## cubic ClO6Rb2Sc (Fm-3m)
SCAN+rVV10 results
average volume per atom: 11.8 Å³/atom

## triclinic CO6Sr2W (P-1)
GGA-PBEsol results
average volume per atom: 11.9 Å³/atom

## hexagonal Al3Ir2Mg3Rh (P-62m)
GGA-PBEsol results
average volume per atom: 15.3 Å³/atom

## CdZn5O6 (P3m1)
r²SCAN results
average volume per atom: 12.5 Å³/atom

## cubic CaMg3Te4 (P-43m)
r²SCAN results
average volume per atom: 36.3 Å³/atom

## rhombohedral As2S2Se (R-3m)
r²SCAN+D3(BJ) results
average volume per atom: 21.1 Å³/atom

## rhombohedral AuTe2Y (R-3m)
LDA results
average volume per atom: 33.8 Å³/atom

## rhombohedral Ba2Br3H3O3Sr (R3), +1% uniaxial strain along [11-20]
SevenNet-l3i5 (machine-learned potential) results
average volume per atom: 22.2 Å³/atom

## monoclinic Cd2Hg2SSe3 (Pm)
r²SCAN results
average volume per atom: 28.3 Å³/atom

## monoclinic CuNbO3 (C2/m), -1% biaxial strain in the (001) plane
MACE-MPA-0+D3(BJ) (machine-learned potential) results
average volume per atom: 13.5 Å³/atom
measured: unstrained CuNbO3 (C2/m): volume 13.54 Å³/atom (diffraction)

## tetragonal Al4CuHg (P4/mmm)
GGA-PBEsol results
average volume per atom: 17.7 Å³/atom

## monoclinic As2LaPd2Sr (C2/m)
GGA-PBEsol results
average volume per atom: 22.4 Å³/atom

## tetragonal Ga2InPd4Sc (P4/mmm)
r²SCAN results
average volume per atom: 16.0 Å³/atom

## tetragonal InPt2SbTi2 (I-42d)
AM05 results
average volume per atom: 19.4 Å³/atom

## monoclinic BCa2Co2Si (C2/m)
N12 results
average volume per atom: 17.2 Å³/atom

## tetragonal CNb2Si2Sr (P4/mmm)
rVV10 results
average volume per atom: 18.5 Å³/atom